Simulation summary

wurtzite GaN with Gd on 41.7% of the cation sites, stress-free, one quasi-random Ga28Gd20N48 cell / DFT-r2SCAN (remark: not checked against measurements) / cell length a: 3.475 Å / lattice constant c: 5.418 Å
ZB ZnO containing 33.3% magnesium (cation basis), relaxed lattice parameters and positions (zero stress), one Zn32Mg16O48 SQS, no configurational averaging / DFT-PBEsol (remark: not checked against measurements) / cell length a: 4.553 Å
Sc-doped layered hexagonal GaN (66.7% of cation sites, layers held flat), relaxed lattice parameters and positions (zero stress), one Sc32Ga16N48 SQS, no configurational averaging / DFT-r2SCAN / cell length a: 3.589 Å / lattice constant c: 4.507 Å
B3-type AlN with cation-site occupancies of 12.5% Mg and 12.5% Zr, relaxed lattice parameters and positions (zero stress), one Al36Mg6Zr6N48 SQS, no configurational averaging / DFT-r2SCAN (remark: not checked against measurements) / cell length a: 4.489 Å
MoSi2 in No. 139, C11b, held at P = −2 GPa (hydrostatic tension) / RPBE / cell length a: 3.241 Å / lattice parameter c: 7.923 Å; vs expt.: MoSi2 (tetragonal CaC2 type, I4/mmm) at ambient pressure: a = 3.2, c = 7.861 Å
Al in No. 225 / DFT-r2SCAN / cell length a: 3.9947 Å; vs expt.: a = 4.049 Å (fcc, powder XRD)
zinc and silicon co-doped AlN, rocksalt phase, at 4.17% and 4.17% of the cation sites, respectively, relaxed lattice parameters and positions (zero stress), one Al44Zn2Si2N48 SQS, no configurational averaging / r2SCAN+rVV10 (remark: not checked against measurements) / cell length a: 4.040 Å
Lu-doped layered hexagonal Al0.67Sc0.33N (12.5% of cation sites, layers held flat), relaxed lattice parameters and positions (zero stress), one Al26Sc16Lu6N48 SQS, no configurational averaging / DFT (LDA) (remark: not checked against measurements) / cell length a: 3.473 Å / lattice constant c: 4.332 Å
HfO2:Ba (Pca2₁, 3.12% cation-site substitution, 1.56% of O sites vacant for charge balance), (111)-oriented film at -3% biaxial strain, single Hf31BaO63 special quasirandom structure / DFT (LDA) (remark: not checked against measurements) / cell length a: 5.136 Å / cell length b: 4.926 Å / lattice constant c: 4.966 Å
BaAg2Sn2 in I4/mmm / DFT-r2SCAN / cell length a: 4.851 Å / lattice parameter c: 11.494 Å; vs expt.: a = 4.81, c = 11.35 Å (single crystal, single-crystal X-ray diffraction)
compositionally disordered face-centered cubic Ag0.917Al0.083 / DFT-r2SCAN / unit cell parameter a: 4.089 Å / ⟨r_Ag-Ag⟩, mean bond length: 2.898 Å / mean d(Ag-Al): 2.858 Å / ⟨r_Al-Al⟩, mean bond length: 2.915 Å
Ruddlesden-Popper Sr3Ti2O7 with 2 Al for Ti and 1 O vacancy in 2 formula units, lowest arrangement found, stress-free, space group Cmmm, the ideal Ruddlesden-Popper cell's axes a ≤ b / DFT (LDA) (remark: not checked against measurements) / a-axis length: 3.772 Å / unit-cell dimension b: 3.772 Å / lattice parameter c: 20.054 Å / cell volume per formula unit: 142.62 Å^3 / average bond angle at anions shared by neighboring octahedra: 167.7 deg
polar orthorhombic (Pca21) ZrO2 with Al on 12.5% of the cation sites, Ge on 6.25% of the cation sites and compensating vacancies on 3.12% of the O sites, stress-free, one quasi-random Zr26Al4Ge2O62 cell / DFT (LDA) (remark: not checked against measurements; the polar phase is strongly distorted) / cell length a: 5.199 Å / cell length b: 4.974 Å / lattice constant c: 5.002 Å
yttrium-doped Al0.75Sc0.25N, rocksalt phase, doping level 12.5% of cation sites, relaxed lattice parameters and positions (zero stress), one Al30Sc12Y6N48 SQS, no configurational averaging / r2SCAN+rVV10 (remark: not checked against measurements) / cell length a: 4.309 Å
SrSnO3 crystallized in a perovskite lattice, (001) thin film at a biaxial misfit strain of +3%, Pnma symmetry, a ≤ b in pseudocubic notation / DFT (LDA) (remark: not checked against measurements) / a-axis length: 4.126 Å / unit-cell dimension b: 4.126 Å / lattice parameter c: 3.919 Å / cell volume per formula unit: 66.72 Å^3 / average bond angle at anions shared by neighboring octahedra: 155.6 deg
MgAg2Zn in Fm-3m / DFT-PBEsol / cell length a: 6.378 Å; vs expt.: a = 6.452 Å (diffraction)